DFT results

According to WC, GaBP₂ (space group P4̄m2, tetragonal) has an elastic Debye temperature θ_D of 607.2 K. At the vdW-DF-cx level, Hg₃SeTe₂ (space group P3m1, trigonal) shows a heat of formation of -0.16 eV per atom. At the MACE-MPA-0 (machine-learned potential) level, Cu2InGaTe4 (space group I-42m) shows an average volume per atom of 29.8 Å^3/atom. According to MACE-MPA-0 (machine-learned potential), YInOSe₂ (space group P4/nmm, tetragonal) has a minimum optical phonon frequency ω_min at the Γ point (imaginary modes negative) of 27.33 1/cm. At the PBEsol level, reidite-type hafnium silicate (under biaxial strain of -2.4% in the (110) plane) shows an average volume per atom of 9.4 Å^3/atom. Experimentally, unstrained HfSiO4 (I41/amd) has a volume of 10.73 Å³/atom (diffraction). At the PBEsol level, Na₂PbHgCl₆ (space group R3, rhombohedral) (+0.75% axial strain in the [11̄00] direction) shows a static dielectric constant ε_0 of 12.5. At the PBEsol level, Ti2Pt2GeSi (space group R3m) (-0.75% uniaxial strain along [0001]) shows an average volume per atom of 16.9 Å^3/atom. At the HSE06@PBE level, ZrSe₂ (zirconium diselenide) (space group I4̄2d, tetragonal) shows a calculated lowest direct bandgap of 2.794 eV. In the lab, ZrSe2 (P-3m1) shows a smallest direct gap of 1.61 eV. At the HISS level, LiNi₂Au₉ (space group P3̄m1, trigonal) shows an average volume per atom of 15.9 Å^3/atom. At the r2SCAN level, Ca₃Ta₂O₈ (space group R3̄m, rhombohedral) shows an average volume per atom of 14.5 Å^3/atom. According to optB88-vdW, AgTl₄AlSe₈ (space group P4̄2m, tetragonal) has a minimum optical phonon frequency ω_min at the Γ point (imaginary modes negative) of 18.23 1/cm. At the HSEsol level, Cd3HgSTe3 (space group R3m) shows a calculated lowest direct bandgap of 0.493 eV.